rhombohedral Mn1 S2 (R-3m), +2.4% biaxial strain parallel to (0001)
functional: rVV10
calculated electronic band gap: 0.00 eV
measured: unstrained Mn1 S2 (Pa-3): band gap 2.0 eV (approximate value quoted from Zhou et al.)

bcc SeF6 (Im-3m)
functional: DD-RSH-CAM
calculated E_g^dir: 13.09 eV